First-principles data

DFT-r2SCAN gives Tl2Cu2SnS4 [Ibam] a lattice constant a of 5.291 Å, a lattice constant b of 11.519 Å and a lattice constant c of 13.620 Å. Experimentally, it has a = 5.379, b = 11.268, c = 13.413 Å (175 K, diffraction, on the paper's own axes). rVV10 predicts that α-tetraphosphorus trisulfide [Pnma] has a lattice constant a of 10.508 Å, a lattice constant b of 9.593 Å and a lattice constant c of 13.562 Å. As measured, P4S3 (Pnma) has a = 10.456, b = 9.548, c = 13.625 Å (diffraction, on the paper's own axes). r2SCAN+D4 gives Ba5Ta4O15 [P-3m1] a static dielectric constant of 37.2. When it is measured, the static permittivity is 30 (ceramic, microwave frequency). HSE06+D3 gives LiLuF4 [I41/a] a lattice constant a of 5.086 Å and a lattice constant c of 10.515 Å. Experiment gives it a = 5.132, c = 10.59 Å (scheelite type).